Simulation summary

Compound; Space group; System; Functional; Remark; Result; expt.
rhombohedral lanthanum aluminate; -; uniaxially strained by +1% along [11-20]; r2SCAN meta-GGA; -; cell volume per atom 10.9 Å3/atom; unstrained LaAlO3 (R-3c): volume = 11.05 Å³/atom (diffraction)
MgBe2ZnSe2S2; P2; -; mBEEF; doubtful: the cell isn't fully relaxed; "hole eff. mass (directional harmonic avg.) 0.550 mₑ; excess enthalpy over a mechanical mixture of P-42m MgBe2ZnSe4 and P-42m MgBe2ZnS4 12.65 meV per atom"; -
CsScS2O8; P-3m1; -; PBE0-1/3+SOC; -; computed bandgap 7.94 eV; -
Ag2Cu2TiS4; I-42m; -; GGA-PBEsol; without LO-TO splitting; ω_max(Γ) 429 cm⁻¹; -